First-principles data

Within WC, MgAuSb [F4̄3m] is found to have an electronic DOS in a window of about ±0.2 eV centered on the Fermi energy of 0.184 states/eV per atom and an avg. Fermi velocity v_F of 7.105 10⁵ m/s. hexagonal FeGe [P6/mmm] was studied in DFT (PBEsol), where its average volume per atom equals 14 Å³/atom. Measurements on FeGe (P213) find a volume of 12.89 Å³/atom (diffraction). Within DFT-LDA, TaP [I4₁md] ((100) biaxial strain, ε = +1.5%) is found to have an E_strain of 6.950 meV/atom and an average in-plane stress (tensile positive) of 4.966 GPa. MgSc₃Au₂ [P4/mmm] was studied in hybrid DFT (HSE06), where its calculated band gap equals 0.0 eV. Within hybrid DFT (HSE06), HfTiO4 [I-4m2] (remark: doubtful: two programs disagree under PBEsol) is found to have an average volume per atom of 13 Å³/atom. Within TM, Hf4AuCdC2 [P-6m2] is found to have a calculated band gap of 0.0 eV. WP₂ [Cmc2₁] (under +4.5% shear between [001] and [100]) was studied in rSCAN, where its electronic DOS in a window of about ±0.2 eV centered on the Fermi energy equals 0.167 states/eV per atom. Within DFT (PBEsol), Ni₅AgSe [P4/mmm] is found to have a frequency of the lowest Γ-point optical mode (negative values denote imaginary frequencies) of 105.8 cm-1. Co₃Si [Cmcm] was studied in PET-OMat-S (machine-learned potential), where its E − E(P63/mmc) equals -60.85 meV/atom. FeCu3 [I4/mmm] (on the lattice of FeIr3) was studied in DFT-LDA, where its magnetization M equals 0.7 μB/atom. ordered Hf₀.₂₅Ti₀.₇₅Se₂ [C2/m] ((001) biaxial strain, ε = +1.5%) was studied in DFT (r2SCAN), where its d_max from Se to its first coordination shell equals 2.691 Å and its perpendicular strain ε_⊥ along the (001) normal equals -1.034 %. Within DFT (PBEsol), CoPtIr₂Si₄ [Pm] is found to have a formation enthalpy of -0.7 eV per atom. Within DFT (r2SCAN), CsRbO₈BrCl [R3m] is found to have a median of the energy distribution of optical transitions of 12.17 eV. HgZn₃SSe₃ [Cm] ((001) biaxial strain, ε = +1.2%) was studied in DFT (PBEsol), where its average volume per atom equals 23 Å³/atom. Hf₂Si [I4/mcm] was studied in DFT (PBEsol), where its formation enthalpy equals -0.8 eV per atom. In the lab, it shows a formation enthalpy of -190 kJ/mol (298 K). FeCo₃ [I4/mmm] was studied in DFT (r2SCAN), where its electronic DOS in a window of about ±0.2 eV centered on the Fermi energy equals 0.659 states/eV per atom, its avg. Fermi velocity v_F equals 4.527 10⁵ m/s, its spin polarization near the Fermi level equals -60.96 %, its Hill-averaged shear modulus G_H equals 64.90 GPa, its modulus of elasticity (Hill average) equals 175.8 GPa and its elastic stiffness coefficient c11 equals 228.7 GPa.